Formula  Space group  Case  Method  Remark  Result  lab value
Lu<sub>3</sub>IrO<sub>6</sub>  R-3, rhombohedral  -  MACE-MPA-0 (machine-learned potential)  -  C<sub>44</sub> 54.28 GPa; isotropic Poisson ratio (VRH) 0.340; polycrystalline longitudinal sound velocity 4.732 km s⁻¹; aggregate shear-wave velocity V<sub>S</sub> 2.330 km s⁻¹; θ<sub>D</sub> from elastic constants 329.4 K  -
LiHg<sub>2</sub>TlTe<sub>4</sub>  I-42m, tetragonal  -  GGA-PBEsol  -  C<sub>44</sub> 14.47 GPa; isotropic Poisson ratio (VRH) 0.344; polycrystalline longitudinal sound velocity 2.576 km s⁻¹; aggregate shear-wave velocity V<sub>S</sub> 1.255 km s⁻¹; θ<sub>D</sub> from elastic constants 129.7 K  -
Co<sub>2</sub>Pt<sub>7</sub>  P-31m, trigonal  -  EAM (force field)  -  C<sub>44</sub> 69.49 GPa; isotropic Poisson ratio (VRH) 0.375; polycrystalline longitudinal sound velocity 4.434 km s⁻¹; aggregate shear-wave velocity V<sub>S</sub> 1.985 km s⁻¹; θ<sub>D</sub> from elastic constants 276.0 K  -
TiTaCo<sub>3</sub>Cu  R3m, rhombohedral  -  EAM (force field)  -  C<sub>44</sub> 62.35 GPa; isotropic Poisson ratio (VRH) 0.325; polycrystalline longitudinal sound velocity 5.148 km s⁻¹; aggregate shear-wave velocity V<sub>S</sub> 2.620 km s⁻¹; θ<sub>D</sub> from elastic constants 371.1 K  -
MoHfSe3Te  P3m1  -  rVV10  -  C<sub>44</sub> 15.30 GPa; isotropic Poisson ratio (VRH) 0.226  -
Al<sub>5</sub>NPAs<sub>3</sub>  R3m, rhombohedral  -  PET-MAD-S 1.6 (machine-learned potential)  -  C<sub>44</sub> 38.62 GPa; isotropic Poisson ratio (VRH) 0.371; empirically estimated Vickers hardness 3.561 GPa  -
Fe<sub>4</sub>CuAl<sub>5</sub>  P4/mmm, tetragonal  -  EAM (force field)  -  C<sub>44</sub> 58.77 GPa; isotropic Poisson ratio (VRH) 0.339; polycrystalline longitudinal sound velocity 4.540 km s⁻¹; aggregate shear-wave velocity V<sub>S</sub> 2.243 km s⁻¹; θ<sub>D</sub> from elastic constants 314.3 K  -
Hg<sub>3</sub>Se<sub>2</sub>Te  P31m, trigonal  -  Stillinger-Weber (force field)  -  C<sub>44</sub> 15.41 GPa; isotropic Poisson ratio (VRH) 0.343; polycrystalline longitudinal sound velocity 2.926 km s⁻¹; aggregate shear-wave velocity V<sub>S</sub> 1.431 km s⁻¹; θ<sub>D</sub> from elastic constants 154.2 K  -
Y<sub>2</sub>HfTiZn<sub>12</sub>  P-6m2, hexagonal  -  MACE-MPA-0 (machine-learned potential)  -  C<sub>44</sub> 37.57 GPa; isotropic Poisson ratio (VRH) 0.332; polycrystalline longitudinal sound velocity 3.858 km s⁻¹; aggregate shear-wave velocity V<sub>S</sub> 1.937 km s⁻¹; θ<sub>D</sub> from elastic constants 251.3 K  -
MnCo<sub>4</sub>Ga<sub>3</sub>  P4/mmm, tetragonal  -  PET-OMat-S (machine-learned potential)  -  C<sub>44</sub> 108.2 GPa; isotropic Poisson ratio (VRH) 0.312; polycrystalline longitudinal sound velocity 5.576 km s⁻¹; aggregate shear-wave velocity V<sub>S</sub> 2.917 km s⁻¹; θ<sub>D</sub> from elastic constants 425.9 K  -
UNi2Sn  Fm-3m  -  HSE06 hybrid DFT  -  C<sub>44</sub> 45.07 GPa; isotropic Poisson ratio (VRH) 0.329; polycrystalline longitudinal sound velocity 4.118 km s⁻¹; aggregate shear-wave velocity V<sub>S</sub> 2.079 km s⁻¹; θ<sub>D</sub> from elastic constants 271.1 K  -
ScFe<sub>5</sub>  P6/mmm, hexagonal  -  MACE-MPA-0 (machine-learned potential)  -  C<sub>44</sub> 80.63 GPa; isotropic Poisson ratio (VRH) 0.236; polycrystalline longitudinal sound velocity 5.906 km s⁻¹; aggregate shear-wave velocity V<sub>S</sub> 3.472 km s⁻¹; θ<sub>D</sub> from elastic constants 480.1 K  -
Ta<sub>4</sub>SnC<sub>2</sub>Se  P-6m2, hexagonal  -  SevenNet-0 (machine-learned potential)  -  C<sub>44</sub> 38.11 GPa; isotropic Poisson ratio (VRH) 0.373; polycrystalline longitudinal sound velocity 4.242 km s⁻¹; aggregate shear-wave velocity V<sub>S</sub> 1.911 km s⁻¹; θ<sub>D</sub> from elastic constants 258.4 K  -
Ni<sub>2</sub>Cu<sub>4</sub>Al  R3m, rhombohedral  -  EAM (force field)  -  C<sub>44</sub> 28.06 GPa; isotropic Poisson ratio (VRH) 0.326; polycrystalline longitudinal sound velocity 4.383 km s⁻¹; aggregate shear-wave velocity V<sub>S</sub> 2.229 km s⁻¹; θ<sub>D</sub> from elastic constants 323.6 K  -
MgMnSe<sub>2</sub>  P-4m2, tetragonal  -  PET-OMat-S (machine-learned potential)  -  C<sub>44</sub> 19.05 GPa; isotropic Poisson ratio (VRH) 0.366; polycrystalline longitudinal sound velocity 4.115 km s⁻¹; aggregate shear-wave velocity V<sub>S</sub> 1.894 km s⁻¹; θ<sub>D</sub> from elastic constants 213.8 K  -
Gd<sub>2</sub>MoO<sub>2</sub>  I4/mmm, tetragonal  -  PET-OMat-S (machine-learned potential)  -  C<sub>44</sub> 24.57 GPa; isotropic Poisson ratio (VRH) 0.206; polycrystalline longitudinal sound velocity 3.382 km s⁻¹; aggregate shear-wave velocity V<sub>S</sub> 2.058 km s⁻¹; θ<sub>D</sub> from elastic constants 242.0 K  -
Nb<sub>3</sub>Ni<sub>4</sub>  I4/mmm, tetragonal  -  MACE-MPA-0 (machine-learned potential)  -  C<sub>44</sub> 81.65 GPa; isotropic Poisson ratio (VRH) 0.341  -
MoHf4CN4  I4mm  -  MACE-MPA-0 (machine-learned potential)  -  C<sub>44</sub> 109.4 GPa; isotropic Poisson ratio (VRH) 0.293; polycrystalline longitudinal sound velocity 6.182 km s⁻¹; aggregate shear-wave velocity V<sub>S</sub> 3.342 km s⁻¹; θ<sub>D</sub> from elastic constants 491.2 K  -
wurtzite zinc telluride  P6<sub>3</sub>mc, hexagonal  -  Stillinger-Weber (force field)  -  C<sub>44</sub> 18.49 GPa; isotropic Poisson ratio (VRH) 0.327; polycrystalline longitudinal sound velocity 3.719 km s⁻¹; aggregate shear-wave velocity V<sub>S</sub> 1.888 km s⁻¹; θ<sub>D</sub> from elastic constants 206.5 K  ZnTe (F-43m): Poisson's ratio 0.3 (isotropic average of measured elastic constants), longitudinal speed of sound 3.8 km/s (298 K), Debye temperature 219.3 K (calorimetric, extrapolated to 0 K)
SrNiMnGe<sub>2</sub>  I-4m2, tetragonal  -  MACE-MPA-0 (machine-learned potential)  -  C<sub>44</sub> 50.35 GPa; isotropic Poisson ratio (VRH) 0.256; polycrystalline longitudinal sound velocity 4.421 km s⁻¹; aggregate shear-wave velocity V<sub>S</sub> 2.532 km s⁻¹; θ<sub>D</sub> from elastic constants 315.5 K  -
LiVPtHg  F-43m, cubic  -  GGA-PBEsol  -  C<sub>44</sub> 67.24 GPa; isotropic Poisson ratio (VRH) 0.391; polycrystalline longitudinal sound velocity 3.954 km s⁻¹; aggregate shear-wave velocity V<sub>S</sub> 1.675 km s⁻¹; θ<sub>D</sub> from elastic constants 229.3 K  -
CsCdP<sub>3</sub>O<sub>6</sub>  R3, rhombohedral  -  MACE-MPA-0 (machine-learned potential)  -  C<sub>44</sub> 17.94 GPa; isotropic Poisson ratio (VRH) 0.336; polycrystalline longitudinal sound velocity 3.647 km s⁻¹; aggregate shear-wave velocity V<sub>S</sub> 1.813 km s⁻¹; θ<sub>D</sub> from elastic constants 228.8 K  -
manganese monosilicide  P2<sub>1</sub>3, cubic  cell parameters taken from WSi  r2SCAN meta-GGA  -  C<sub>44</sub> 46.12 GPa; highest spin moment of any atom 2.906 Bohr magnetons; isotropic Poisson ratio (VRH) -0.083; polycrystalline longitudinal sound velocity 4.391 km s⁻¹; aggregate shear-wave velocity V<sub>S</sub> 3.221 km s⁻¹; θ<sub>D</sub> from elastic constants 425.2 K  unstrained MnSi (B20, P213): ordered moment 0.4 μB (for Mn, approximate, low-temperature helical phase), Debye temperature 660 K (from elastic constants)
Co<sub>8</sub>Ag  I4/mmm, tetragonal  -  EAM (force field)  -  C<sub>44</sub> 85.77 GPa; isotropic Poisson ratio (VRH) 0.351; polycrystalline longitudinal sound velocity 5.104 km s⁻¹; aggregate shear-wave velocity V<sub>S</sub> 2.443 km s⁻¹; θ<sub>D</sub> from elastic constants 357.8 K  -
NiCu<sub>4</sub>  I4/mmm, tetragonal  -  PET-OMat-S (machine-learned potential)  -  C<sub>44</sub> 90.96 GPa; isotropic Poisson ratio (VRH) 0.336; polycrystalline longitudinal sound velocity 5.068 km s⁻¹; aggregate shear-wave velocity V<sub>S</sub> 2.521 km s⁻¹; θ<sub>D</sub> from elastic constants 372.8 K  -
MgBeSi<sub>2</sub>P<sub>4</sub>  I-4, tetragonal  -  PET-OMat-S (machine-learned potential)  -  C<sub>44</sub> 61.45 GPa; isotropic Poisson ratio (VRH) 0.254; polycrystalline longitudinal sound velocity 7.856 km s⁻¹; aggregate shear-wave velocity V<sub>S</sub> 4.509 km s⁻¹; θ<sub>D</sub> from elastic constants 558.9 K  -
ScPd<sub>6</sub>In<sub>2</sub>  P-62m, hexagonal  -  PET-MAD-S 1.6 (machine-learned potential)  -  C<sub>44</sub> 31.97 GPa; isotropic Poisson ratio (VRH) 0.368; polycrystalline longitudinal sound velocity 4.038 km s⁻¹; aggregate shear-wave velocity V<sub>S</sub> 1.846 km s⁻¹; θ<sub>D</sub> from elastic constants 242.1 K  -
Sc<sub>3</sub>CoAl<sub>3</sub>Ge<sub>2</sub>  P-62m, hexagonal  -  PET-OMat-S (machine-learned potential)  -  C<sub>44</sub> 92.06 GPa; isotropic Poisson ratio (VRH) 0.207; polycrystalline longitudinal sound velocity 6.583 km s⁻¹; aggregate shear-wave velocity V<sub>S</sub> 4.003 km s⁻¹; θ<sub>D</sub> from elastic constants 511.4 K  -
Co<sub>3</sub>Rh<sub>5</sub>  P4/mmm, tetragonal  -  PET-OMat-S (machine-learned potential)  -  C<sub>44</sub> 162.0 GPa; isotropic Poisson ratio (VRH) 0.128; polycrystalline longitudinal sound velocity 5.014 km s⁻¹; aggregate shear-wave velocity V<sub>S</sub> 3.276 km s⁻¹; θ<sub>D</sub> from elastic constants 455.8 K  -
La2MnPd3P4  P-4m2  -  SevenNet-0 (machine-learned potential)  not the ground state  C<sub>44</sub> 23.89 GPa; isotropic Poisson ratio (VRH) 0.382; polycrystalline longitudinal sound velocity 4.081 km s⁻¹; aggregate shear-wave velocity V<sub>S</sub> 1.786 km s⁻¹; θ<sub>D</sub> from elastic constants 228.2 K  -
Y<sub>3</sub>Tl  Pm-3m, cubic  -  HISS  -  C<sub>44</sub> 21.36 GPa; isotropic Poisson ratio (VRH) 0.311; polycrystalline longitudinal sound velocity 3.191 km s⁻¹; aggregate shear-wave velocity V<sub>S</sub> 1.670 km s⁻¹; θ<sub>D</sub> from elastic constants 180.2 K  -
GdTiO3  P63/mmc  -  MACE-MPA-0 (machine-learned potential)  -  C<sub>44</sub> 66.15 GPa; isotropic Poisson ratio (VRH) 0.357; polycrystalline longitudinal sound velocity 5.982 km s⁻¹; aggregate shear-wave velocity V<sub>S</sub> 2.821 km s⁻¹; θ<sub>D</sub> from elastic constants 400.2 K  -